Calculated properties

## RuFeIrSi(110) (space group No. 216), 8.3 Å film
r2SCAN+rVV10 results
DOS within ~0.2 eV of EF: 0.473 states/eV per atom
spin polarization near EF: 20.16 %
highest spin moment of any atom: 3.436 μ_B

## Pb3O4 (space group P42/mbc), Ca substituting for Pb (3-fold site), 1 in 12
BEEF-vdW results
remark: doubtful: it includes the strain energy of another functional's geometry
substitution energy: -2.80 eV

## Ba2Al(10-10) (space group No. 189), 7.6 Å film
DFT (LDA) results
remark: doubtful
WF: 0.80 eV

## SrSnS2(110) (space group No. 11), 8.8 Å film
HISS results
computed smallest valence-to-conduction band gap at the same k-point: 1.575 eV

## beta-HgS (space group F-43m), Rh substituting for Hg, 1 in 16
DFT-HSE06 results
computed width of the largest electronic gap close to EF: 0.222 eV
computed HOMO-LUMO gap: 0.222 eV
total spin magnetic moment of the cell: 3 μ_B
highest spin moment of any atom: 1.856 μ_B
experiment: HgS (F-43m): optical gap 0.54 eV (film, absorption edge from transmission and reflection)

## KRbMnF5 (space group No. 47)
DFT-PBEsol results
K0: 22 GPa

## ordered Sn0.5Si2.5N4 (space group No. 6), neutral V_Si defect (site 2 of 5), 28-atom cell, from the pure elements
DFT-r2SCAN results
ΔEf: 8.04 eV

## Sr2Ni4SnSb3 (space group P-4m2), neutral Ni vacancy (site 2 of 3), 30-atom cell
N12 results
DOS within ~0.4 eV of EF: 0.591 states/eV per atom

## CaYRhGa (space group No. 38)
DFT-PBEsol results
DOS within ~0.4 eV of EF: 0.682 states/eV per atom

## RbCaSb(100) (space group No. 129), 10.7 Å film
DFT-HSE06 results
ionization energy: 3.59 eV

## MgNi6Ga8(10-11) (space group No. 148), 11.2 Å film
DFT-PBEsol results
surface energy: 1.77 J/m^2

## AgInTiS3 (space group No. 63)
DFT-HSE06 results
computed band gap: 0.40 eV

## V2W2BC3 (space group No. 8)
RPA@r2SCAN results
remark: doubtful: the cell and its end members may not have kept one structure
ΔE_mix vs. Amm2 VWB2 and Amm2 VWC2: 357.8 meV/atom

## HfRhNi4 (space group No. 216), Ag_Rh defect, 1 in 4
DFT-PBEsol results
lattice constant a: 6.669 Å
mean dopant–neighbour distance over the 16 closest atoms: 2.817 Å
relative change in volume per atom: 0.919 %

## Sc3Ti5N8 (space group No. 166)
PET-MAD-S 1.6 (machine-learned potential) results
enthalpy of formation: -2.09 eV/atom

## Al2BAs3 (space group No. 44)
DFT-r2SCAN results
cell volume per atom: 19.6 Å³/atom